First-principles data

PET-MAD-S 1.6 (machine-learned potential) gives Be₃La₂P₄ in P-6m2 a formation enthalpy of -0.81 eV/atom.

rev-vdW-DF2 predicts that a V_Te× center (next to 3 W) in TaWTe₄ in P-6m2 (24-atom cell) has an avg. 1NN radial relaxation around the defect (+ outward, − inward) of -0.213 angstrom and a maximum displacement of a host atom from its unrelaxed position of 0.244 angstrom.

PBEsol predicts that a P_O center (next to 1 Ge, 1 Si and 1 Ti) in SnGeTiSiO₈ in Imm2 (1 in 24) has a total spin magnetic moment of the cell of 1 μB and a largest local magnetic moment (spin contribution) of 0.355 μB.

PBE+D3(BJ) gives a Cl_Se center (site 2 of 5) in ordered HfSnS₁.₅Se₂.₅ in Pm (1 in 10) (remark: doubtful) a ΔE_sub of -1.24 eV.

r2SCAN predicts that a V_As× center (site 5 of 5) in In₆PAs₅ in Cm (36-atom cell, from the pure elements) has a formation energy of 2.92 eV.

PBEsol gives PtAu in P4/mmm (remark: doubtful) a density of states within about 0.4 eV of the Fermi energy of 0.814 states/eV per atom.

In the lab, As2Se3 (P21/c) shows a formation enthalpy of -102.5 kJ/mol (monoclinic, 298.15 K). RPBE+D3 predicts that α-As₂Se₃ (remark: doubtful: it includes the strain energy of another functional's geometry) has a formation enthalpy of -0.12 eV/atom.

PBE gives Y₃ScGaInN₆ in Cm a conduction-band effective mass of 0.32 mₑ.

MACE-MPA-0 (machine-learned potential) gives In3NP2 in Pm a formation enthalpy of -0.05 eV/atom.

PBEsol predicts that the (110) surface of CsCl-type CoSi in Pm-3m (5.8 Å film) has a theoretical energy gap of 0.00 eV.

PBEsol predicts that B1 MgS has a theoretical minimum direct energy gap of 3.707 eV.

Experimentally, bulk PtGe2 (Pnnm) has a band gap of 0 eV (metallic, no gap). LDA gives the (010) surface of PtGe2 in Pnnm (12.4 Å film) a theoretical energy gap of 0.00 eV.

r2SCAN gives ordered Hg₀.₅Zn₀.₅Se₀.₅Te₀.₅(11-20) surface in P3m1 (6.5 Å film) a specific surface energy of 0.22 J/m^2.

PBEsol predicts that ordered Al₀.₅In₀.₅N in Pmc2₁ has a density of 5.528 g/cc, a mean distance to the closest neighbouring atom of 1.958 angstrom, an avg. distance from Al to its 4 NNs of 1.909 angstrom and an avg. distance from In to its 4 NNs of 2.150 angstrom.

r²SCAN+rVV10 predicts that Ge₃C(10-10) surface in P6₃mc (6.2 Å film) (remark: doubtful: it includes the strain energy of another functional's geometry) has a specific surface energy of 0.96 J/m^2.

RPBE predicts that ScVAl₂(110) surface in Pmmm (4.6 Å film) has a density of states within about 0.2 eV of the Fermi energy of 0.891 states/eV per atom.

r2SCAN predicts that an Au_Cd center in NaCl-type CdS (1 in 16) has a unit-cell edge length a of 5.469 angstrom, an average of the 6 shortest interatomic distances from the doping site of 2.681 angstrom and a ΔV/V (per-atom volumes) of 0.277 %.

In the lab, Ga2AlN3 (alloy, P63mc) shows a band gap of 4.09 eV (film, photoluminescence peak). LDA gives Ga₂AlN₃ in Immm a theoretical energy gap of 1.19 eV.

r²SCAN+D3(BJ) predicts that a S_P center in CdPSe₃ in R-3 (12.5% S) has a total spin magnetic moment of the cell of 0.998 μB and a largest local magnetic moment (spin contribution) of 0.169 μB.

PBEsol predicts that LuGaB₄ in Cmmm has a G_Hill of 107.3 GPa, an E_VRH of 267.1 GPa, a highest Γ-point phonon frequency of the simulation cell of 987.8 cm^-1, an isotropic Poisson ratio (VRH) of 0.244, a speed of sound (longitudinal, polycrystalline) of 6.290 km/s and a polycrystalline transverse sound velocity of 3.659 km/s.

SevenNet-l3i5 (machine-learned potential) predicts that the (11-20) surface of 4H-ZnS in P63mc (3.8 Å film) has a specific surface energy of 0.33 J/m^2.

MACE-MPA-0+D3(BJ) (machine-learned potential) predicts that GaAl₂Sb₃(11-20) surface in P3m1 (6.6 Å film) has a specific surface energy of 0.68 J/m^2.

PBE gives NaNCO in Cm a conduction-band effective mass of 0.66 mₑ.

revTPSS gives Li₂CdGeO₄ in C222₁ (remark: doubtful: it includes the strain energy of another functional's geometry) a formation enthalpy of -1.70 eV/atom.